Calculated properties

crystal & space group & system & method & remark & result & measured \\
\hline
Cr5Ti3 & Cmmm, #65 & - & PET-OMat-S (machine-learned potential) & - & isotropic shear modulus μ (Hill approximation) 31.80 GPa; VRH-averaged elastic modulus E 86.65 GPa; isotropic Poisson ratio (VRH) 0.362; aggregate compressional wave velocity V_P 4.878 km/s; polycrystalline transverse sound velocity 2.266 km/s; Debye temperature (elastic) 318.9 K & - \\
ZrCu4Mg & F-43m & - & PET-OMat-S (machine-learned potential) & without LO-TO splitting & highest Γ-point phonon frequency 301 cm-1 & - \\
PtV & Pm-3m, #221 & - & r2SCAN meta-GGA & - & mean atomic volume 15.1 Å3/atom & PtV (P4/mmm): volume = 14.08 Å³/atom (diffraction) \\
PSb5Sc6 & C2/m, #12 & - & vdW-DF-C09 & - & theoretical energy gap 0.00 eV & - \\
CrO4Rb3 & I-42m, #121 & fixed K3CrO4 cell & LDA+U & - & maximum site-projected spin moment 1.016 Bohr magnetons & - \\
CuVF6 & R-3 & - & DFT (PBEsol) & - & mean atomic volume 12.1 Å3/atom & - \\
Au3In4Ni5 & P3m1, #156 & - & DFT (PBEsol) & - & ΔE_f -0.05 eV/atom & - \\
Ag2LiS4Sb & I-42m, #121 & - & WC & doubtful: the gap is so narrow that the bands may be inverted & electron effective mass m* 0.11 m0 & - \\
Br6Cs2KY & Fm-3m, #225 & +2.4% isotropic strain within the (001) plane & B3PW91 & - & theoretical smallest direct gap 5.808 eV & - \\
Ba2HfSe4 & P2_1/m, #11 & - & DFT (PBEsol) & - & reciprocal of the direction-averaged inverse hole effective mass 1.146 m0 & - \\
Ni2Rh5Ti & I4/mmm, #139 & fixed MnRh5Ni2 cell & r2SCAN meta-GGA & - & average nearest-neighbor distance 2.583 Å; avg. NN distance at the Ti site (12 neighbors) 2.679 Å & - \\
Mn4NiAl5 & P4/mmm & - & WC & - & magnetic moment 0.93 μB/atom & Ni0.2Mn0.8Al (alloy, Pm-3m): saturation moment per atom = 0.62 μB (4 K, vibrating sample magnetometry) \\